Computed values

At the hybrid DFT (HSE06) level, cubic Mn-Ru-Bi compound MnRu2Bi (space group Fm-3m) (cell parameters taken from MnRu2Sb) shows a net magnetic moment μ of 1.07 Bohr magnetons per atom.
At the DFT (r2SCAN) level, BaTaO3 (space group Pm-3m) (on the lattice of BaScO3) shows a λep of 0.272 and an electron MFP at 300 K of 11.04 nm.
According to DFT (PBEsol), rhombohedral CsTlO2 (cesium thallium oxide) (space group R-3m) (remark: doubtful) has a hole effective mass mh* harmonically averaged over directions of 1.371 m_0.
According to PBEsol+DMFT, monoclinic Zr-Sc-Fe-Pt compound ZrSc2Fe3Pt6 (space group C2/m) has a max. long-lived d moment (PM state) of 2.418 μB and a largest equal-time local magnetic moment of any d shell of 2.642 μB.
At the DFT (PBEsol) level, tetragonal Cs4NaLi3Se4 (cesium sodium lithium selenide) (space group I-42m) shows a relative permittivity εr (electronic contribution, averaged over directions) of 4.483, a static refractive index n(0) averaged over directions of 2.117 and a birefringence Δn (ne − no) of -0.053.
According to TASK, trigonal TaGe (tantalum germanide) (space group P3m1) has a mean density of states in a window of roughly ±0.2 eV centred on EF of 0.514 states/eV per atom.
At the MACE-MPA-0 (machine-learned potential) level, orthorhombic PbHg2ZnTe4 (lead mercury zinc telluride) (space group Pmm2) shows a lowest Γ-point phonon frequency excluding acoustic modes (imaginary reported as negative) of 17.93 cm^-1.
According to DFT (r2SCAN), cubic Sc-Ni compound ScNi5 (space group F-43m) (+0.8% (111) biaxial strain) has a V/N of 12.2 Å3/atom. Experimentally, unstrained ScNi5 (P6/mmm) has a volume of 12.34 Å³/atom (diffraction).
According to PET-OMAD-S (machine-learned potential), cubic Sc-Li-Zn-Al compound ScLiZnAl (space group F-43m) has a heat of formation of -0.30 eV/atom.
At the hybrid DFT (HSE06) level, rhombohedral Br1 F2 Rb1 (space group R-3m) (cell parameters taken from KBrF2) (remark: doubtful: a control may not isolate what it is meant to, or may not be quite as described) shows a computed bandgap of 4.54 eV.
According to r²SCAN+D3(BJ), 1T-tantalum disulfide (space group P-3m1) (-1.2% (0001) biaxial strain) has a lowest Γ-point phonon frequency excluding acoustic modes (imaginary reported as negative) of 230.3 cm^-1.
According to rVV10, Ti2MoS5Se (space group Cm) has a computed bandgap of 0.00 eV.